First-principles data

- tetragonal NbCoNiSi2 in #119: LDA (remark: doubtful: it includes the strain energy of another functional's geometry) ΔHf -0.64 eV/atom
- orthorhombic ordered Hf0.2Zr0.8 in #71, (010) plane strained biaxially by +2%, remaining dimensions unchanged: HSE06 calculated bandgap 0.00 eV
- Th4Si3GeSe4 in C2/m: GGA-PBEsol S-wave velocity of the polycrystalline material 2.604 km s⁻¹, elastic Debye temperature θD 303.4 K
- trigonal GaAl2P3 in #156, -2.4% axial strain in the [0001] direction: GGA-PBEsol volume 20.0 Å³/atom
- wolframite-type GaNbO4: optB88-vdW (remark: doubtful: it includes the strain energy of another functional's geometry) energy difference ΔE with respect to the C2/m phase -13.56 meV atom⁻¹
- cubic Pt4InSn7 in #215: GGA-PBEsol shear modulus (VRH average) 35.03 GPa, polycrystalline Young's modulus (Hill) 94.89 GPa, highest Gamma-point phonon wavenumber of the calculated cell 179.0 cm^-1, Poisson's ratio νH in the Hill approximation 0.354, speed of sound (longitudinal, polycrystalline) 3.796 km s⁻¹, S-wave velocity of the polycrystalline material 1.804 km s⁻¹
- rhombohedral PbSc2SnO6 in #146: GGA-PBEsol static dielectric constant 23.0
- YMoC2 in P63/mmc: PET-MAD-S 1.6 (machine-learned potential) shear modulus (VRH average) 137.5 GPa, polycrystalline Young's modulus (Hill) 339.0 GPa, stiffness matrix element C11 380.9 GPa, stiffness matrix element C12 121.7 GPa, stiffness matrix element C13 126.6 GPa, stiffness matrix element C33 393.5 GPa
- LaAuGa in Imm2: PET-OMat-S (machine-learned potential) volume 23.6 Å³/atom
- trigonal Cs2ZrCl6 in #164: HSE12+SOC calculated smallest direct gap 5.511 eV, shear modulus (VRH average) 4.33 GPa, polycrystalline Young's modulus (Hill) 11.28 GPa, stiffness matrix element C11 23.47 GPa, stiffness matrix element C12 7.63 GPa, stiffness matrix element C13 3.65 GPa; vs measured: Cs2ZrCl6 (Fm-3m): optical gap 4.77 eV (nanostructure, UV-visible absorption onset)
- orthorhombic OsN2 in #58: SevenNet-l3i5 (machine-learned potential) volume 9.3 Å³/atom
- Fr2AgAsCl6 in Fm-3m, +1.2% biaxial strain in the (001) plane: PET-MAD-S 1.6+D3(BJ) (machine-learned potential) energy relative to the unstrained structure 1.555 meV atom⁻¹, half-trace of the in-plane stress tensor (compression negative) 0.756 GPa
- trigonal ZrTaSe2Te2 in #156: r2SCAN+rVV10 volume 26.3 Å³/atom
- tetragonal MgBe2ZnS4 in #111, (001)-plane biaxial strain: +1%: HSE06 calculated bandgap 4.22 eV
- La4O in Pm-3m, -1.6% biaxial strain in the (110) plane: PET-OMat-S (machine-learned potential) energy relative to the unstrained structure 3.975 meV atom⁻¹, half-trace of the in-plane stress tensor (compression negative) -1.431 GPa
- cubic TaNiCo4 in #216: optB88-vdW net spin moment 0.63 μB per atom
- NiW3B4 in Cm, +3.6% shear strain between [100] and [010]: HISS calculated bandgap 0.00 eV
- rhombohedral GaSF in #160: BLYP+D3(BJ) (remark: without LO-TO splitting) highest Γ-point phonon frequency 582 cm^-1
- trigonal ordered WS1.5Te0.5 in #156, +1% axial strain in the [11-20] direction: rVV10 energy relative to the unstrained structure 1.154 meV atom⁻¹, uniaxial tensile stress (negative in compression) 1.794 GPa
- L11 PdAg in #166: RPA@r2SCAN ΔHf -0.10 eV/atom
- monoclinic Au2CdSiSeTe3 in #8, same cell size and shape as Ag2CdSiSeTe3: r²SCAN (remark: without LO-TO splitting) highest Γ-point phonon frequency 353 cm^-1
- tetragonal ordered PbSe0.5Te0.5 in #129, (001) plane strained biaxially by +2.4%, remaining dimensions unchanged: r²SCAN calculated bandgap 0.84 eV; vs measured: unstrained PbSe0.5Te0.5 (alloy, Fm-3m): band gap 0.3 eV (300 K, optical gap)
- tetragonal AlGa2PAs2 in #119, +3% axial strain in the [100] direction: GGA-PBEsol volume 22.2 Å³/atom
- Hf2ZrAl3 in Cmmm, on the lattice of Hf2ZrIn3: HSE06 average DOS within approximately ±0.2 eV of the Fermi level 0.576 states/eV per atom